CrMn2Ni (P4/mmm), +1.5% uniaxial strain along [100], other dimensions held
functional: DFT-LDA
remark: doubtful
average DOS within approximately ±0.2 eV of the Fermi level: 1.081 states/eV per atom
average Fermi velocity: 1.972 10⁵ m/s
spin polarization P close to the Fermi level: -15.77 %
largest local spin magnetic moment μ<sub>spin</sub>: 2.858 μ_B

MgGeS<sub>2</sub> (R-3m)
functional: AM05
remark: without LO-TO splitting
highest-frequency Γ mode without LO–TO splitting: 271 cm^-1

WMo2Se2Te4 (P3m1), +2% biaxial strain in the (0001) plane
functional: optB88-vdW
V/N: 26.7 Å³/atom

IrC<sub>2</sub> (Immm)
functional: r2SCAN meta-GGA
E<sub>f</sub>: 0.96 eV per atom

Ti<sub>4</sub>AgInN<sub>2</sub> (P-6m2)
functional: DFT (PBEsol)
average DOS within approximately ±0.2 eV of the Fermi level: 0.540 states/eV per atom
Hill shear modulus: 78.32 GPa
Young's modulus E in the Hill approximation: 200.5 GPa
elastic constant C<sub>11</sub>: 278.7 GPa
elastic constant C<sub>12</sub>: 69.38 GPa
elastic constant C<sub>13</sub>: 100.2 GPa

MnZrO<sub>3</sub> (R-3)
functional: HSE06 hybrid DFT
net magnetic moment μ: 0.00 μB/atom

Pt<sub>4</sub>Si<sub>3</sub>Ge (Pm), -3% uniaxial strain parallel to [001]
functional: HSE06 hybrid DFT
computed band-gap energy: 0.00 eV

BiGaO3 (Pcca), +0.75% biaxial strain in the (010) plane
functional: B1WC
computed band-gap energy: 3.03 eV

cinnabar cadmium telluride (P3<sub>1</sub>21), +2.4% isotropic strain within the (10-10) plane
functional: HSE06 hybrid DFT
computed min. direct gap: 1.093 eV
lab value: unstrained CdTe (zincblende, F-43m): band gap = 1.56 eV (300 K)

Al<sub>4</sub>P<sub>2</sub>AsSb (Amm2)
functional: r2SCAN meta-GGA
hole effective mass m<sub>h</sub>* harmonically averaged over directions: 0.275 m_0

Al2InGaNSb3 (Amm2)
functional: DFT (PBEsol)
E<sub>f</sub>: 0.01 eV per atom

AuCd (Pnma)
functional: MACE-MPA-0 (machine-learned potential)
remark: without LO-TO splitting
highest-frequency Γ mode without LO–TO splitting: 136 cm^-1

K2TeBr4I2 (I4/m), +3% biaxial strain in the (001) plane, other dimensions held
functional: HSE06 hybrid DFT
computed band-gap energy: 2.45 eV

VCoGa<sub>2</sub> (P4/mmm)
functional: PBEsol+DMFT
maximum long-time d-shell magnetic moment in the paramagnetic phase: 0.305 μ_B
largest instantaneous d-shell magnetic moment: 1.874 μ_B
effective mass enhancement: 1.446

Tl<sub>3</sub>TeCl (C2/m)
functional: PBEsol0
computed min. direct gap: 1.613 eV

vanadium(III) oxybromide (Pmmn)
functional: r²SCAN+D3(BJ)-ATM
V/N: 18.1 Å³/atom
lab value: volume = 17.92 Å³/atom (diffraction)

MgSc2Ta (Cmmm)
functional: r2SCAN meta-GGA
E<sub>f</sub>: 0.05 eV per atom

VW (Fd-3m), +1.5% biaxial strain in the (111) plane
functional: PET-OMat-S (machine-learned potential)
E<sub>strain</sub>: 5.119 meV/atom
direction-averaged in-plane stress σ<sub>ip</sub> (positive for tension): 3.797 GPa

BAl<sub>4</sub>Sb<sub>3</sub>As<sub>2</sub> (R3m)
functional: r2SCAN meta-GGA
remark: without LO-TO splitting
highest-frequency Γ mode without LO–TO splitting: 597 cm^-1

TaVIr10 (C2/m)
functional: HSE06 hybrid DFT
V/N: 14.1 Å³/atom

HfSiGe2O8 (P2/m)
functional: AM05
effective mass of electrons: 0.41 m_0

Pb<sub>6</sub>SiO<sub>8</sub> (F-43m)
functional: r2SCAN meta-GGA
lowest Γ-point phonon frequency excluding acoustic modes (imaginary reported as negative): -29.68 cm^-1

Pd<sub>4</sub>Au (Immm), +1.5% (010) biaxial strain, out-of-plane dimension fixed
functional: HSEsol
computed band-gap energy: 0.00 eV

Zr<sub>3</sub>Ir<sub>2</sub>AgAl<sub>3</sub> (P-62m)
functional: PET-MAD-S 1.6 (machine-learned potential)
Hill shear modulus: 56.14 GPa
Young's modulus E in the Hill approximation: 148.7 GPa
elastic constant C<sub>11</sub>: 251.7 GPa
elastic constant C<sub>12</sub>: 92.29 GPa
elastic constant C<sub>13</sub>: 132.7 GPa
elastic constant C<sub>33</sub>: 132.0 GPa

La<sub>2</sub>CuZn (Pmm2)
functional: mBEEF
average DOS within approximately ±0.2 eV of the Fermi level: 0.708 states/eV per atom
average Fermi velocity: 4.001 10⁵ m/s

aluminum selenide (Cc), +1% isotropic strain within the (001) plane
functional: r²SCAN+rVV10
E<sub>strain</sub>: 1.143 meV/atom
direction-averaged in-plane stress σ<sub>ip</sub> (positive for tension): 0.718 GPa

HgCd<sub>3</sub>S<sub>3</sub>Te (R3m)
functional: Stillinger-Weber (force field)
remark: without LO-TO splitting
highest-frequency Γ mode without LO–TO splitting: 370 cm^-1

CdHgZn<sub>2</sub>Se<sub>4</sub> (P-42m)
functional: MS-B86bl
computed band-gap energy: 0.56 eV

NiPt (R-3m), +2.25% biaxial strain in the (10-10) plane, other dimensions held
functional: CHGNet 0.3.0 (machine-learned potential)
remark: without LO-TO splitting
highest-frequency Γ mode without LO–TO splitting: 182 cm^-1

barium oxide (F-43m)
functional: r²SCANh
computed band-gap energy: 3.37 eV
lab value: BaO (phase not stated): band gap = 3.98 eV (2 K, direct, at X)

MgZnIn<sub>4</sub>O<sub>8</sub> (F-43m), [111] axis strained by -2.25%, remaining dimensions unchanged
functional: r²SCANh+SOC
computed min. direct gap: 3.170 eV

Ge<sub>4</sub>MgSSe<sub>4</sub> (R3m)
functional: r2SCAN meta-GGA
E<sub>f</sub>: -0.41 eV per atom